Relaxed structures from a DFT study of H on F's site in YF3 (Pnma)

They can include metastable forms and reference structures, such as a clean host or a free molecule. Learned potentials proposed many of the starting structures, and made any amorphous part.

A periodic cell (F71HY24, charge -1, net moment 1 μB), relaxed in HSE06:
96
Lattice="6.3732 -6.8609 4.3766 -6.3732 -6.8609 -4.3766 6.3732 0 -8.7532" pbc="T T T"
F 2.136 -6.438 -11.469
Y 2.341 -8.58 -10.665
F 1.028 -7.304 -9.306
F 3.04 -5.15 -9.175
Y 5.54 -8.583 -9.017
Y 5.552 -1.722 -9.05
Y 0.843 -5.154 -8.536
F 3.343 -8.586 -8.356
F 5.317 -10.737 -8.221
F -1.058 -6.415 -8.232
F 5.323 -6.428 -8.218
F 5.319 -3.869 -8.23
F 2.149 -10.71 -7.11
F 8.506 -10.748 -7.091
F 2.16 -6.456 -7.122
F 8.531 -6.423 -7.13
F 2.112 -3.943 -7.133
F 8.508 -3.865 -7.086
F 0.159 -8.58 -6.957
F 6.576 -8.581 -7.032
F 6.516 -1.718 -6.979
Y 4.008 -12.024 -6.836
Y 4.022 -5.151 -6.822
Y 2.398 -8.577 -6.269
Y 8.703 -8.6 -6.259
F 6.21 -12.044 -6.198
F 6.218 -5.107 -6.191
F -0.163 -5.175 -6.147
F 4.162 -0.439 -6.058
F 4.259 -9.883 -6.009
F -2.118 -7.278 -5.979
F 4.266 -7.293 -6.013
F 4.164 -2.997 -6.048
H 7.368 -9.906 -5.015
F 7.397 -7.21 -5.019
F 1.07 -9.863 -4.909
F -5.31 -7.294 -4.897
F 1.069 -7.299 -4.912
F 1.037 -3.013 -4.917
F 7.399 -2.982 -4.921
F 3.042 -12 -4.77
F 3.039 -5.163 -4.767
F 9.411 -5.14 -4.782
Y -0.808 -8.584 -4.656
F -3.335 -5.165 -4.749
Y 5.466 -1.708 -4.676
Y 5.636 -8.622 -4.546
Y 0.85 -12.029 -4.113
F 9.769 -8.58 -4.072
Y 0.845 -5.135 -4.116
Y 7.195 -5.109 -4.129
F -3.024 -8.58 -3.965
F 3.339 -8.588 -3.953
F 11.691 -6.434 -3.859
F -1.021 -10.727 -3.817
F 5.373 -10.739 -3.801
F -1.021 -6.439 -3.817
F 5.346 -6.405 -3.808
F -1.047 -3.881 -3.838
F 5.306 -3.862 -3.849
F 3.451 -1.713 -3.801
F 8.453 -6.387 -2.762
F 2.155 -13.288 -2.701
F 2.131 -10.748 -2.724
F 2.12 -6.415 -2.729
F 2.147 -3.863 -2.718
F 0.147 -8.584 -2.587
F 0.166 -1.721 -2.551
Y -2.345 -5.157 -2.464
Y 4.029 -12.015 -2.44
Y 4.02 -5.149 -2.448
F 6.224 -8.511 -2.337
Y 8.527 -8.599 -2.146
Y 2.341 -8.583 -1.924
Y 2.38 -1.719 -1.892
F -0.151 -12.026 -1.781
F -0.152 -5.136 -1.782
F 6.213 -5.121 -1.776
F -2.123 -3.013 -1.686
F -2.143 -9.859 -1.65
F 4.175 -9.889 -1.607
F -2.143 -7.302 -1.646
F 4.143 -7.262 -1.584
F 4.249 -3.02 -1.603
F 1.04 -9.877 -0.551
F 1.037 -7.29 -0.558
F 7.428 -7.291 -0.506
F 1.065 -3.007 -0.521
F 3.033 -5.115 -0.386
Y 5.506 -8.573 -0.22
Y 0.829 -12.012 0.277
Y 0.834 -5.151 0.274
F 3.305 -8.599 0.422
F 5.324 -6.416 0.539
Y 4.025 -5.148 1.919
F 4.251 -7.296 2.69

A periodic cell (F71HY24, charge -2), relaxed in HSE06 with forces of up to 0.18 eV/Å left:
96
Lattice="6.3732 -6.8609 4.3766 -6.3732 -6.8609 -4.3766 6.3732 0 -8.7532" pbc="T T T"
F 2.172 -6.444 -11.475
Y 2.344 -8.573 -10.643
F 1.06 -7.315 -9.31
F 3.049 -5.081 -9.167
Y 5.578 -1.72 -9.072
Y 5.552 -8.58 -9.027
Y 0.864 -4.883 -8.617
F 3.359 -8.609 -8.365
F 5.332 -10.728 -8.195
F -1.023 -6.368 -8.221
F 5.306 -6.402 -8.246
F 5.347 -3.861 -8.209
F 8.526 -10.782 -7.068
F 2.125 -10.722 -7.113
F 6.591 -8.423 -7.12
F 2.205 -6.488 -7.134
F 8.529 -6.405 -7.109
F 8.518 -3.858 -7.081
F 6.537 -1.698 -6.998
F 0.149 -8.582 -6.941
F 2.154 -4.062 -6.926
Y 3.994 -12.05 -6.847
Y 4.047 -5.187 -6.787
F 6.188 -12.204 -6.273
Y 2.391 -8.563 -6.287
F 6.235 -5.113 -6.184
Y 8.616 -8.685 -6.103
F -0.198 -5.14 -6.094
F 4.206 -9.898 -6.016
F -2.107 -7.284 -5.964
F 4.283 -7.313 -6.014
F 4.188 -2.989 -6.031
F 4.159 -0.43 -6.046
H 6.859 -10.04 -5.53
F 7.363 -7.189 -4.988
F 1.072 -9.864 -4.906
F -5.285 -7.292 -4.896
F 1.068 -7.291 -4.915
F 1.024 -2.991 -4.917
F 7.393 -2.985 -4.925
F 3.025 -12.014 -4.785
F 9.41 -5.139 -4.767
F -3.328 -5.161 -4.746
F 3.077 -5.188 -4.713
Y 5.49 -1.648 -4.681
Y 5.643 -8.677 -4.559
Y -0.797 -8.594 -4.646
Y 0.86 -12.039 -4.112
Y 0.859 -5.13 -4.126
Y 7.178 -5.103 -4.112
F -3.004 -8.579 -3.952
F 9.875 -8.498 -3.996
F 3.322 -8.582 -3.933
F 11.676 -6.429 -3.928
F -1.015 -10.737 -3.81
F 5.282 -10.725 -3.781
F -1.004 -6.44 -3.8
F 5.331 -6.381 -3.806
F -1.036 -3.871 -3.81
F 5.313 -3.838 -3.833
F 3.479 -1.697 -3.784
F 8.439 -6.421 -2.776
F 2.163 -13.297 -2.697
F 2.144 -10.754 -2.718
F 2.115 -6.412 -2.724
F 2.151 -3.848 -2.732
F 0.162 -8.597 -2.584
Y -2.321 -5.155 -2.452
Y 4.019 -5.147 -2.459
F 0.176 -1.717 -2.546
Y 4.038 -12.03 -2.43
F 6.235 -8.447 -2.353
Y 8.5 -8.689 -2.243
Y 2.362 -8.586 -1.893
Y 2.397 -1.72 -1.892
F -0.139 -12.033 -1.776
F -0.139 -5.122 -1.771
F 6.21 -5.121 -1.767
F -2.132 -9.874 -1.646
F 4.201 -9.886 -1.604
F -2.131 -7.298 -1.639
F 4.148 -7.248 -1.58
F -2.133 -3.021 -1.646
F 4.25 -3.025 -1.589
F 1.038 -7.272 -0.587
F 1.045 -9.89 -0.541
F 7.433 -7.294 -0.507
F 1.091 -3.012 -0.526
F 3.034 -5.116 -0.387
Y 5.5 -8.559 -0.214
Y 0.825 -12.026 0.296
Y 0.846 -5.159 0.295
F 3.315 -8.62 0.401
F 5.331 -6.415 0.544
Y 4.019 -5.176 1.932
F 4.24 -7.321 2.674

A periodic cell (F71HY24, charge -3, net moment 1 μB), relaxed in HSE06 with forces of up to 0.18 eV/Å left:
96
Lattice="6.3732 -6.8609 4.3766 -6.3732 -6.8609 -4.3766 6.3732 0 -8.7532" pbc="T T T"
F 2.19 -6.435 -11.467
Y 2.356 -8.566 -10.633
F 1.065 -7.338 -9.309
F 3.227 -5.233 -9.092
Y 5.582 -1.715 -9.093
Y 5.579 -8.58 -9.021
Y 0.999 -4.669 -8.738
F 3.373 -8.611 -8.368
F 5.339 -10.732 -8.216
F -1.117 -6.437 -8.241
F 5.369 -6.417 -8.225
F 5.383 -3.85 -8.206
F 6.614 -8.445 -7.155
F 2.135 -10.72 -7.124
F 2.232 -6.507 -7.086
F 8.534 -6.327 -7.126
F 8.534 -3.821 -7.1
F 6.553 -1.691 -7.017
Y 4.02 -12.043 -6.856
F 0.154 -8.594 -6.945
F 2.156 -4.063 -6.907
Y 4.052 -5.194 -6.821
F 6.218 -12.164 -6.301
Y 2.384 -8.556 -6.299
F 6.227 -5.085 -6.174
F 4.162 -0.433 -6.074
F 4.203 -9.885 -6.015
F -2.103 -7.31 -5.969
F 4.309 -7.319 -6.009
F -0.25 -5.157 -6.023
F 4.196 -2.988 -6.038
Y 8.544 -8.865 -5.907
H 6.809 -9.973 -5.574
F 7.318 -7.16 -4.999
F 1.066 -9.872 -4.92
F -5.268 -7.294 -4.91
F 1.057 -7.298 -4.91
F 1.019 -2.989 -4.916
F 7.407 -2.994 -4.933
F 3.008 -12.008 -4.824
F -3.325 -5.218 -4.818
F 9.424 -5.133 -4.76
F 3.084 -5.18 -4.715
Y 5.505 -1.63 -4.691
Y -0.796 -8.593 -4.643
Y 5.577 -8.614 -4.512
Y 0.861 -12.036 -4.119
Y 0.855 -5.132 -4.136
Y 7.186 -5.106 -4.125
F -2.997 -8.574 -3.953
F 9.9 -8.488 -3.973
F 3.286 -8.577 -3.945
F 11.698 -6.428 -3.934
F -1.016 -10.739 -3.812
F 5.291 -10.729 -3.799
F -1.006 -6.449 -3.783
F 5.316 -6.362 -3.81
F -1.039 -3.867 -3.801
F 5.324 -3.826 -3.833
F 3.464 -1.73 -3.815
F 8.45 -6.42 -2.786
F 2.176 -13.311 -2.732
F 2.159 -10.76 -2.742
F 2.122 -6.407 -2.735
F 2.15 -3.842 -2.743
F 0.177 -8.6 -2.602
F 0.193 -1.708 -2.563
Y 4.077 -12.043 -2.473
Y 4.017 -5.132 -2.472
Y -2.306 -5.156 -2.432
F 6.243 -8.43 -2.346
Y 8.51 -8.687 -2.231
Y 2.377 -8.588 -1.871
Y 2.408 -1.717 -1.91
F -0.116 -12.051 -1.806
F -0.113 -5.124 -1.784
F 6.218 -5.116 -1.777
F -2.118 -9.883 -1.646
F 4.223 -9.888 -1.64
F -2.102 -7.32 -1.649
F 4.171 -7.23 -1.628
F -2.091 -3.046 -1.637
F 4.253 -3.025 -1.593
F 1.033 -9.906 -0.593
F 1.052 -7.265 -0.612
F 7.437 -7.29 -0.517
F 1.104 -3.004 -0.549
F 3.045 -5.101 -0.419
Y 5.486 -8.563 -0.217
Y 0.85 -12.028 0.266
F 3.33 -8.593 0.298
Y 0.867 -5.155 0.294
F 5.33 -6.41 0.52
F 2.219 -10.788 1.523
Y 4.015 -5.199 1.938
F 4.274 -7.321 2.666

A periodic cell (F71HY24, charge -4), relaxed in HSE06:
96
Lattice="6.3732 -6.8609 4.3766 -6.3732 -6.8609 -4.3766 6.3732 0 -8.7532" pbc="T T T"
F 2.183 -6.372 -11.453
Y 2.371 -8.549 -10.621
F 1.09 -7.322 -9.283
Y 5.6 -1.652 -9.065
Y 5.565 -8.554 -9.007
F 3.29 -5.498 -8.81
Y 1.084 -4.757 -8.792
F 3.365 -8.614 -8.325
F 5.352 -10.719 -8.192
F -1.132 -6.475 -8.241
F 5.356 -3.851 -8.217
F 5.449 -6.429 -8.149
F 2.125 -10.733 -7.112
F 6.613 -8.48 -7.133
F 8.532 -6.286 -7.116
F 8.544 -3.793 -7.102
F 6.556 -1.673 -6.98
Y 4.018 -12.059 -6.862
F 0.156 -8.594 -6.944
F 2.179 -6.543 -6.922
F 2.152 -4.085 -6.905
Y 4.052 -5.229 -6.731
F 6.142 -12.234 -6.251
Y 2.374 -8.583 -6.245
F 6.249 -5.058 -6.159
F 4.149 -0.462 -6.078
F 4.21 -9.915 -6.006
Y 8.577 -8.972 -5.968
F 4.329 -7.357 -6.007
F -2.112 -7.331 -5.998
F -0.307 -5.181 -5.97
F 4.201 -3.007 -6.037
H 6.848 -10.076 -5.642
F 7.353 -7.199 -4.996
F -3.468 -5.321 -5.033
F 1.029 -9.878 -4.922
F -5.268 -7.275 -4.904
F 1 -3.017 -4.92
F 7.423 -2.986 -4.924
F 3.01 -12.009 -4.842
F 1.024 -7.319 -4.844
F 9.433 -5.117 -4.757
F 3.06 -5.178 -4.665
Y 5.505 -1.643 -4.684
Y 5.64 -8.676 -4.576
Y -0.831 -8.559 -4.615
Y 0.851 -12.039 -4.131
Y 0.741 -5.146 -4.053
Y 7.199 -5.126 -4.128
F 3.29 -8.584 -3.968
F 9.901 -8.463 -3.989
F -3.023 -8.564 -3.94
F 5.33 -6.358 -3.855
F 11.715 -6.395 -3.932
F 5.36 -10.75 -3.799
F -1.029 -10.729 -3.804
F -1.073 -6.457 -3.761
F -1.084 -3.843 -3.769
F 5.335 -3.829 -3.84
F 3.465 -1.774 -3.822
F 2.169 -13.351 -2.83
F 2.154 -10.74 -2.794
F 8.454 -6.434 -2.797
F 2.105 -6.407 -2.709
F 2.119 -3.841 -2.716
F 0.159 -8.564 -2.605
F 0.22 -1.673 -2.593
Y 4.066 -12.047 -2.506
Y 4.006 -5.127 -2.498
F 6.258 -8.492 -2.402
Y 8.518 -8.725 -2.262
Y -2.447 -5.007 -2.152
Y 2.375 -8.565 -1.889
Y 2.396 -1.707 -1.92
F -0.101 -12.044 -1.813
F 6.212 -5.12 -1.795
F 4.214 -7.222 -1.714
F -0.122 -5.104 -1.743
F -1.988 -2.899 -1.664
F -2.119 -9.87 -1.628
F 4.199 -9.888 -1.639
F -2.128 -7.315 -1.601
F 4.24 -3.028 -1.588
F 0.967 -9.866 -0.671
F 1.051 -7.258 -0.602
F 7.411 -7.3 -0.578
F 1.09 -2.971 -0.534
F 3.047 -5.104 -0.428
Y 5.496 -8.572 -0.242
F 3.354 -8.42 0.232
Y 0.899 -11.961 0.276
Y 0.871 -5.128 0.296
F 5.333 -6.401 0.494
F 2.475 -10.586 1.089
Y 4.029 -5.187 1.932
F 4.314 -7.253 2.674

A periodic cell (F71HY24, charge +1, net moment 1 μB), relaxed in HSE06:
96
Lattice="6.3732 -6.8609 4.3766 -6.3732 -6.8609 -4.3766 6.3732 0 -8.7532" pbc="T T T"
F 2.132 -6.415 -11.461
Y 2.35 -8.591 -10.687
F 1.027 -7.369 -9.28
F 3.009 -5.178 -9.141
Y 5.526 -8.584 -9
Y 5.542 -1.711 -9.023
F 3.328 -8.587 -8.352
Y 0.81 -5.34 -8.435
F 5.318 -10.726 -8.196
F -1.103 -6.455 -8.228
F 5.338 -6.449 -8.197
F 5.31 -3.873 -8.24
F 2.059 -3.828 -7.258
F 2.135 -10.747 -7.1
F 2.138 -6.455 -7.078
F 8.518 -6.4 -7.094
F 8.517 -3.86 -7.111
F 8.459 -10.679 -6.957
F 0.131 -8.575 -6.977
F 6.51 -1.739 -6.962
Y 4.015 -5.143 -6.86
Y 4.034 -12.006 -6.818
F 6.544 -8.707 -6.807
Y 8.798 -8.489 -6.402
Y 2.314 -8.609 -6.308
Y 2.34 -1.701 -6.319
F -0.158 -5.182 -6.203
F 6.217 -5.165 -6.175
F 6.252 -11.989 -6.129
F 4.183 -3.016 -6.069
F 4.202 -9.852 -6.004
F -2.156 -7.271 -6.014
F 4.208 -7.294 -6.047
F 4.234 -0.455 -6.049
F 1.05 -3.008 -4.969
F 1.035 -9.858 -4.913
F 7.43 -7.414 -4.896
F -5.328 -7.287 -4.911
F 1.031 -7.302 -4.912
F 7.416 -3.027 -4.919
F 9.408 -5.157 -4.785
F 3.003 -5.139 -4.822
F 3.076 -11.98 -4.739
F -3.342 -5.087 -4.733
Y 5.503 -1.774 -4.662
H 7.742 -9.851 -4.627
Y -0.852 -8.564 -4.63
Y 5.437 -8.502 -4.638
Y 0.84 -12 -4.112
F 9.656 -8.602 -4.059
Y 7.221 -5.157 -4.118
Y 0.834 -5.147 -4.111
F -3.042 -8.574 -3.977
F 3.298 -8.559 -3.986
F 3.323 -1.724 -3.999
F 5.55 -10.663 -3.929
F 5.311 -6.403 -3.866
F -1.044 -3.86 -3.864
F 5.309 -3.88 -3.859
F -1.045 -10.717 -3.844
F -1.059 -6.416 -3.833
F 11.704 -6.423 -3.824
F 2.14 -13.269 -2.722
F 2.134 -10.713 -2.71
F 2.135 -6.418 -2.716
F 8.527 -6.425 -2.734
F 2.138 -3.862 -2.738
F 0.146 -8.572 -2.555
F 6.544 -8.553 -2.642
F 0.163 -1.708 -2.609
Y 4.013 -11.995 -2.45
Y -2.353 -5.138 -2.447
Y 4.022 -5.132 -2.439
Y 2.335 -8.569 -1.918
Y 2.345 -1.706 -1.931
F -0.143 -11.987 -1.781
F -0.158 -5.148 -1.792
F 6.228 -5.148 -1.808
F 4.27 -9.85 -1.723
F 4.246 -7.299 -1.681
F -2.122 -2.968 -1.69
F 4.232 -2.981 -1.657
F -2.131 -9.848 -1.644
F -2.143 -7.297 -1.639
F 7.434 -7.291 -0.552
F 1.059 -9.844 -0.485
F 1.055 -7.311 -0.485
F 1.04 -2.987 -0.545
F 3.036 -5.146 -0.393
Y 5.566 -8.574 -0.299
Y 0.836 -11.996 0.29
F 3.359 -8.575 0.344
Y 0.835 -5.128 0.254
F 5.334 -6.417 0.521
Y 4.048 -5.11 1.919
F 4.271 -7.266 2.702

A periodic cell (F71HY24, charge +2), relaxed in DD-RSH-CAM with forces of up to 0.21 eV/Å left:
96
Lattice="6.3732 -6.8609 4.3766 -6.3732 -6.8609 -4.3766 6.3732 0 -8.7532" pbc="T T T"
F 2.1 -6.365 -11.535
Y 2.286 -8.565 -10.751
F 1.017 -7.292 -9.315
Y 5.453 -8.557 -9.195
F 2.954 -5.138 -9.176
Y 5.57 -1.704 -8.99
F 3.371 -8.585 -8.337
Y 0.881 -5.337 -8.262
F 5.347 -6.496 -8.17
F -1.066 -6.401 -8.249
F 5.333 -3.893 -8.206
F 5.438 -13.183 -8.107
F 5.384 -10.627 -8.145
F 2.135 -3.838 -7.194
F 2.135 -10.728 -7.128
F 8.585 -10.651 -7.112
F 8.542 -6.445 -7.084
F 8.496 -3.877 -7.123
F 0.188 -8.518 -6.999
F 2.252 -6.468 -7.04
F 6.501 -1.71 -6.972
Y 3.966 -11.98 -6.878
Y 4.082 -5.145 -6.781
Y 2.361 -8.61 -6.279
Y 8.893 -8.495 -6.278
Y 2.366 -1.694 -6.264
F -0.123 -5.21 -6.175
F 6.237 -5.157 -6.168
F 6.377 -11.66 -6.067
H 6.522 -10.6 -6.096
F 4.235 -0.41 -6.054
F 6.762 -9.475 -5.981
F -2.147 -7.268 -6.046
F 4.302 -7.344 -5.98
F 4.221 -2.984 -6.041
F 4.19 -9.884 -5.925
F 7.349 -7.377 -4.965
F -5.345 -7.284 -4.953
F 1.025 -9.837 -4.931
F 1.038 -7.294 -4.906
F 1.053 -3.003 -4.94
F 7.406 -2.981 -4.947
F 3.055 -11.978 -4.775
F -3.309 -5.1 -4.812
F 3.023 -5.144 -4.789
F 9.436 -5.138 -4.774
Y -0.848 -8.542 -4.66
Y 5.518 -1.733 -4.635
Y 5.382 -8.493 -4.412
Y 0.846 -11.979 -4.134
F 9.653 -8.578 -4.052
Y 0.849 -5.147 -4.076
Y 7.219 -5.13 -4.14
F -3.049 -8.553 -4.001
F 3.339 -1.698 -4.004
F -1.042 -10.7 -3.852
F 3.246 -8.548 -3.942
F 5.588 -10.678 -3.829
F -1.045 -6.41 -3.822
F 5.33 -6.357 -3.811
F -1.027 -3.863 -3.84
F 5.341 -3.854 -3.841
F 8.518 -6.416 -2.766
F 2.148 -13.238 -2.725
F 2.139 -10.702 -2.703
F 2.146 -6.402 -2.675
F 2.157 -3.86 -2.72
F 6.587 -8.541 -2.574
F 0.183 -1.707 -2.612
Y 4.024 -11.987 -2.477
F 0.11 -8.547 -2.546
Y -2.355 -5.121 -2.46
Y 4.041 -5.106 -2.411
Y 2.34 -8.547 -1.876
Y 2.346 -1.697 -1.948
F -0.175 -11.943 -1.805
F -0.177 -5.166 -1.764
F 6.224 -5.125 -1.784
F -2.199 -9.838 -1.691
F 4.265 -9.823 -1.714
F -2.227 -7.278 -1.678
F 4.256 -7.311 -1.682
F 4.234 -2.954 -1.663
F -2.083 -2.952 -1.637
F 1.027 -9.791 -0.5
F 1.02 -7.329 -0.459
F 7.436 -7.283 -0.538
F 1.03 -2.975 -0.542
F 3.037 -5.15 -0.375
Y 5.572 -8.567 -0.256
Y 0.906 -11.974 0.125
Y 0.837 -5.141 0.25
F 3.391 -8.539 0.413
F 5.348 -6.402 0.533
Y 4.029 -5.113 1.871
F 4.312 -7.238 2.774

A periodic cell (F71HY24), relaxed in DD-RSH-CAM:
96
Lattice="6.3732 -6.8609 4.3766 -6.3732 -6.8609 -4.3766 6.3732 0 -8.7532" pbc="T T T"
F 2.156 -6.423 -11.494
Y 2.344 -8.578 -10.683
F 1.032 -7.304 -9.31
F 3.03 -5.148 -9.168
Y 5.529 -8.579 -9.012
Y 5.531 -1.717 -9.014
Y 0.847 -5.144 -8.504
F 3.349 -8.577 -8.34
F 5.337 -10.732 -8.206
F -1.036 -6.418 -8.206
F 5.344 -6.425 -8.199
F 5.342 -3.874 -8.202
F 2.152 -10.732 -7.117
F 8.517 -10.733 -7.097
F 2.155 -6.418 -7.117
F 8.527 -6.422 -7.114
F 2.148 -3.867 -7.135
F 8.528 -3.873 -7.117
F 0.162 -8.576 -6.979
F 6.536 -8.59 -6.962
F 6.536 -1.718 -6.981
Y 4.03 -12.006 -6.827
Y 4.032 -5.147 -6.826
Y 2.344 -8.576 -6.304
Y 8.717 -8.583 -6.296
Y 2.337 -1.717 -6.315
F 6.216 -12 -6.157
F 6.212 -5.148 -6.152
F -0.167 -5.147 -6.148
F 4.218 -9.855 -6.017
F -2.151 -7.3 -6.014
F 4.22 -7.302 -6.017
F 4.216 -2.992 -6.018
F 4.22 -0.442 -6.019
F 1.034 -9.852 -4.927
H 7.408 -9.834 -4.932
F -5.338 -7.302 -4.929
F 1.034 -7.302 -4.928
F 7.413 -7.31 -4.929
F 1.033 -2.993 -4.933
F 7.406 -2.991 -4.93
F 3.029 -12.005 -4.788
F -3.346 -5.139 -4.784
F 3.022 -5.146 -4.796
F 9.399 -5.147 -4.789
Y -0.843 -8.578 -4.635
Y 5.541 -8.582 -4.644
Y 5.527 -1.716 -4.638
Y 0.846 -12.007 -4.117
Y 0.846 -5.147 -4.118
Y 7.217 -5.144 -4.118
F -3.024 -8.577 -3.965
F 3.346 -8.582 -3.967
F 9.715 -8.581 -3.977
F 3.349 -1.714 -3.965
F -1.032 -10.733 -3.825
F 5.361 -10.728 -3.835
F -1.033 -6.423 -3.824
F 5.344 -6.418 -3.826
F 11.714 -6.422 -3.825
F -1.031 -3.873 -3.824
F 5.339 -3.871 -3.826
F 2.155 -13.282 -2.74
F 2.155 -10.733 -2.737
F 2.157 -6.423 -2.741
F 8.526 -6.42 -2.741
F 2.155 -3.872 -2.742
F 0.165 -8.579 -2.6
F 6.544 -8.578 -2.617
F 0.165 -1.716 -2.602
Y 4.034 -12.007 -2.448
Y -2.341 -5.146 -2.448
Y 4.033 -5.147 -2.447
Y 2.346 -8.579 -1.931
Y 2.345 -1.717 -1.93
F -0.16 -12.007 -1.774
F -0.16 -5.149 -1.775
F 6.211 -5.144 -1.774
F -2.151 -9.851 -1.637
F 4.227 -9.854 -1.644
F -2.151 -7.302 -1.636
F 4.223 -7.303 -1.636
F -2.145 -2.994 -1.64
F 4.222 -2.991 -1.637
F 7.404 -7.302 -0.554
F 1.036 -2.992 -0.553
F 1.036 -9.853 -0.548
F 1.035 -7.305 -0.55
F 3.027 -5.148 -0.414
Y 5.528 -8.579 -0.256
Y 0.844 -12.006 0.263
Y 0.848 -5.148 0.258
F 3.351 -8.585 0.411
F 5.341 -6.422 0.553
Y 4.033 -5.147 1.931
F 4.226 -7.301 2.739

A periodic cell (F71HY24, charge -1, net moment 1 μB), relaxed in DD-RSH-CAM with forces of up to 0.12 eV/Å left:
96
Lattice="6.3732 -6.8609 4.3766 -6.3732 -6.8609 -4.3766 6.3732 0 -8.7532" pbc="T T T"
F 2.147 -6.432 -11.483
Y 2.336 -8.58 -10.676
F 1.016 -7.308 -9.321
F 3.023 -5.156 -9.192
Y 5.532 -8.58 -9.011
Y 5.546 -1.72 -9.047
Y 0.845 -5.166 -8.536
F 3.356 -8.586 -8.339
F 5.331 -10.74 -8.203
F -1.044 -6.413 -8.215
F 5.335 -6.421 -8.202
F 5.331 -3.874 -8.22
F 8.525 -10.751 -7.118
F 2.163 -10.718 -7.125
F 6.598 -8.578 -7.068
F 2.171 -6.454 -7.136
F 8.544 -6.412 -7.144
F 2.124 -3.953 -7.145
F 8.521 -3.867 -7.101
F 0.171 -8.579 -6.975
F 6.534 -1.719 -7.001
Y 4.013 -12.028 -6.827
Y 4.028 -5.153 -6.81
Y 2.389 -8.579 -6.278
Y 8.7 -8.588 -6.276
F 6.201 -12.051 -6.182
F 6.208 -5.102 -6.178
F -0.179 -5.178 -6.125
F 4.246 -9.877 -5.99
F -2.132 -7.281 -5.96
F 4.252 -7.301 -5.995
F 4.161 -2.997 -6.037
F 4.165 -0.44 -6.045
H 7.363 -9.907 -5.033
F 7.373 -7.211 -5.046
F 1.058 -9.858 -4.923
F -5.321 -7.297 -4.911
F 1.056 -7.305 -4.926
F 1.018 -3.012 -4.933
F 7.39 -2.982 -4.937
F 3.03 -12.003 -4.787
F -3.347 -5.169 -4.765
F 3.028 -5.161 -4.783
F 9.401 -5.139 -4.8
Y 5.465 -1.714 -4.672
Y -0.811 -8.582 -4.65
Y 5.621 -8.608 -4.532
Y 0.856 -12.031 -4.121
F 9.78 -8.577 -4.063
Y 0.852 -5.135 -4.121
Y 7.203 -5.113 -4.141
F -3.013 -8.58 -3.95
F 3.351 -8.589 -3.938
F -1.008 -10.731 -3.803
F 5.386 -10.742 -3.781
F -1.008 -6.433 -3.802
F 5.362 -6.403 -3.79
F 11.705 -6.427 -3.846
F -1.036 -3.886 -3.821
F 5.324 -3.868 -3.835
F 3.485 -1.715 -3.768
F 8.468 -6.386 -2.781
F 2.169 -13.287 -2.717
F 2.142 -10.754 -2.74
F 2.133 -6.408 -2.745
F 2.163 -3.865 -2.732
F 0.159 -8.583 -2.604
F 0.176 -1.72 -2.559
Y -2.339 -5.154 -2.458
Y 4.032 -12.015 -2.428
Y 4.027 -5.15 -2.438
F 6.204 -8.519 -2.333
Y 8.519 -8.599 -2.152
Y 2.336 -8.58 -1.932
Y 2.376 -1.718 -1.893
F -0.163 -12.024 -1.764
F -0.164 -5.136 -1.764
F 6.2 -5.122 -1.755
F -2.139 -3.007 -1.672
F -2.154 -9.854 -1.636
F 4.154 -9.886 -1.59
F -2.157 -7.306 -1.633
F 4.127 -7.265 -1.571
F 4.238 -3.016 -1.585
F 1.025 -9.871 -0.571
F 1.023 -7.293 -0.575
F 7.409 -7.293 -0.521
F 1.052 -3.003 -0.535
F 3.02 -5.113 -0.403
Y 5.497 -8.572 -0.212
Y 0.833 -12.012 0.269
Y 0.84 -5.151 0.268
F 3.315 -8.594 0.441
F 5.334 -6.41 0.555
Y 4.032 -5.146 1.924
F 4.237 -7.297 2.704
